Zn4B6O13 [I-43m] by WC -> computed widest gap near the Fermi level 3.532 eV, computed gap between filled and empty levels 3.532 eV [observed: band gap = 5.71 eV (UV cutoff edge in transmission)]
AlGaS2I2 [Pc] by HSE06+D3(BJ) -> volume 28.1 Å³ per atom
strontium bismuth fluoride (Sr2BiF2) [I4/mmm], (101)-oriented surface, 3.9 Å film by r²SCAN -> work function 2.94 eV
barium strontium aluminum oxide (BaSrAl4O8) [Imm2] by r²SCAN -> formation energy -3.34 eV per atom
intermetallic IrCu(110) surface [P4/nmm], 7.7 Å film by HSE -> density of states within about 0.2 eV of the Fermi level 0.654 states/eV per atom
nickel vanadium sulfide (NiV2S4) [C2/m], (010)-oriented surface, 6.3 Å film by HSE (remark: doubtful: it includes the strain energy of another functional's geometry) -> surface energy 0.67 J/m²
Hg3S2Se(010) surface [Cc], 12.7 Å film by vdW-DF2 -> electron affinity 4.90 eV
InAs [P42/mnm] by HSE -> formation energy -0.30 eV per atom [observed: InAs (F-43m): formation enthalpy = -58.6 kJ/mol, or -0.304 eV/atom (298 K)]
intermetallic Hf4PtAu7Al4 [Imm2], middle pair by r²SCAN-L (remark: doubtful: it includes the strain energy of another functional's geometry) -> interaction energy of the pair (negative for attraction) 0.152 eV
niobium tungsten telluride (NbWTe4) [Cm], two-dimensional crystal, 1 layer by LDA -> work function 5.25 eV
Mg2ZrNi9 [R-3m], Ta substituting for Zr, 1 in 4 by GGA-PBEsol -> density of states within about 0.4 eV of the Fermi level 1.029 states/eV per atom
NbMo5CN5 [Pm] by HSE -> computed band gap 0.00 eV